Calculated properties

HSE06@PBE gives zinc-blende Si$_{0.5}$Ge$_{0.5}$(110) surface (F$\bar{4}$3m) (film thickness: 5.9 Å, termination: H) an EA of 2.90 eV. PBE+D3(BJ) gives a sheet of rhombohedral SnZnSe$_{2}$ (R3m) (2L) a CBM effective mass of 0.43 mₑ. As measured, HfO2 (phase not stated) has an electron affinity of 2.5 eV. DFT-LDA gives baddeleyite-type hafnia(010) surface (10.3-Å-thick slab) an EA of 2.11 eV. SevenNet-0 (machine-learned potential) predicts that a neutral P vacancy (next to 1 Ga and 3 In) in GaIn2P2As (P3m1) (24-atom cell, from the pure elements) has a defect formation energy of 1.83 eV. r²SCAN gives cubic Ni$_{3}$RuSi$_{8}$ (Pm$\bar{3}$m) (remark: doubtful: it includes the strain energy of another functional's geometry) an energy relative to the composition-weighted average of NiSi$_{2}$ and RuSi$_{2}$ in their Fm$\bar{3}$m forms of -59.00 meV/atom. In experiments on GaP (F-43m), the surface energy is 2 J/m² (single crystal, (111) face, indentation bend fracture). GGA-PBEsol gives wurtzite gallium phosphide(11$\bar{2}$0) surface (7.7-Å-thick slab) a surface formation energy of 0.77 J/m². DFT-LDA predicts that trigonal Ga$_{2}$AlSbAs$_{2}$(11$\bar{2}$0) surface (P3m1) (4.1-Å-thick slab) (remark: doubtful: it includes the strain energy of another functional's geometry) has a surface formation energy of 0.59 J/m². GGA-PBE gives a neutral silicon vacancy (VSi) (site 1 of 6) in orthorhombic ordered Ge$_{0.4}$Si$_{0.6}$ (Imm2) (30-atom supercell, Ge-rich conditions) a defect formation energy of 3.48 eV. HSE predicts that a sheet of GaSe (gallium selenide) (at an in-plane biaxial strain of +2%) has a VBM depth below vacuum of 6.15 eV. r²SCAN gives orthorhombic Ti$_{2}$CN(010) surface (Cmmm) (4.2-Å-thick slab) (remark: doubtful) a work function Φ of 3.12 eV. GGA-PBE predicts that the (110) surface of Ni2Cu3 (I4/mmm) (5.3 Å film) has a work function Φ of 4.70 eV. SCAN predicts that a sheet of monoclinic ordered Hf$_{0.5}$Ti$_{0.5}$S$_{2}$ (P2/m) (1-layer) has an EA of 5.69 eV. GGA-PBE gives a neutral phosphorus vacancy (VP) (site 1 of 4) in triclinic ordered Ta$_{0.25}$Nb$_{0.75}$P (P1) (supercell size: 24 atoms, reference: pure elements) (remark: doubtful: it includes the strain energy of another functional's geometry) a defect formation energy of 4.09 eV. GGA-PBEsol predicts that cubic CsKPdF$_{6}$ (F$\bar{4}$3m) has a static dielectric constant ε$_{0}$ of 11.3. r²SCAN gives substitutional zinc (ZnNi) in fcc nickel (substitution level 1/27) an electronic density of states near the Fermi level (within about 0.4 eV) of 1.149 states/eV per atom, a spin polarisation in the vicinity of the Fermi level of -71.39 % and a maximum atom-resolved spin moment of 0.770 μ_B. r²SCAN predicts that C substituting for N in wurtzite InN (P63mc) (1 in 18) (remark: doubtful: the moment doesn't fit the electron count, so bands are partly filled on this k-mesh) has a cell spin magnetic moment of 0.850 μ_B and a maximum atom-resolved spin moment of 0.179 μ_B. GGA-PBEsol gives the (11-20) surface of BaSi2 (P6/mmm) (6.1 Å film) an electronic density of states near the Fermi level (within about 0.2 eV) of 0.476 states/eV per atom. GGA-PBEsol gives rhombohedral Hf$_{2}$BO (R$\bar{3}$m) an electronic density of states near the Fermi level (within about 0.4 eV) of 0.291 states/eV per atom. When AlSb (F-43m) is measured, the band gap is 1.62 eV (300 K). r2SCAN+D3(BJ) gives cubic AlSb (aluminum antimonide) (F$\bar{4}$3m) a calculated band gap E$_{g}$ of 1.58 eV. PBE+D3(BJ) gives ZrMoS4 (P-6m2) an elastic stiffness constant C$_{33}$ of 57.94 GPa and an elastic stiffness constant C$_{44}$ of 8.44 GPa. rSCAN gives C40 niobium digermanide an electronic density of states near the Fermi level (within about 0.4 eV) of 0.347 states/eV per atom. In the lab, Si3N4 (P31c) shows an optical gap of 5.6 eV (powder, diffuse reflectance edge). PBE+D3 predicts that alpha-silicon nitride has a calculated maximum gap around the Fermi energy of 4.796 eV and a calculated gap between the highest occupied and lowest unoccupied levels of 4.796 eV. GGA-PBE predicts that the (11-20) surface of RbKCl2 (R-3m) (9.0 Å film) has a calculated band gap E$_{g}$ of 4.13 eV. GGA-PBE predicts that tetragonal KAgIn$_{2}$Se$_{4}$ (I$\bar{4}$) has a heat of formation of -0.61 eV atom⁻¹. Measurements on SiO2 (amorphous) find an ionisation energy of 9.4 eV. GGA-PBEsol predicts that the (001) face of moganite (silica) (13.7-Å-thick slab) has a VBM depth below vacuum of 6.76 eV. r2SCAN+D3(BJ) gives rhombohedral Ba$_{3}$Al$_{3}$SiGe$_{2}$ (R32) an electronic density of states near the Fermi level (within about 0.2 eV) of 0.487 states/eV per atom. GGA-PBE predicts that trigonal Mg$_{2}$SnZn$_{3}$S$_{3}$Se$_{3}$ (P31m) has a mean atomic volume of 24.7 Å³ per atom. GGA-PBE predicts that cubic ordered Sn$_{0.5}$Ge$_{0.5}$(110) surface (F$\bar{4}$3m) (film thickness: 8.8 Å, termination: H) has a VBM depth below vacuum of 4.54 eV. GGA-PBEsol gives orthorhombic ordered InP$_{0.5}$As$_{0.5}$ (Pmn2$_{1}$) a Hill-averaged shear modulus G$_{H}$ of 28.13 GPa, an E$_{Hill}$ of 72.98 GPa, a Poisson's ratio (Hill) of 0.297, an estimated Vickers hardness (empirical correlation) of 4.248 GPa, a polycrystalline longitudinal elastic wave velocity v$_{l}$ of 4.324 km s⁻¹ and a transverse sound velocity v$_{t}$ of the polycrystalline aggregate of 2.322 km s⁻¹. PET-OMat-S (machine-learned potential) predicts that a neutral gallium vacancy (VGa) in ZB gallium arsenide (32-atom supercell, As-rich conditions) has a defect formation energy of 2.29 eV. DFT-LDA predicts that tetragonal ordered Sc$_{0.5}$Al$_{0.5}$N (P4/mmm) has a cell parameter a of 3.011 Å, a cell parameter along the c axis of 4.276 Å, a density ρ of 4.282 g/cm3, a mean nearest-neighbour (NN) spacing of 2.129 Å and a shortest nearest-neighbor distance of 2.129 Å. PW91 gives the (001) surface of rock-salt MgS (Fm-3m) (10.4 Å film) an EA of 2.72 eV.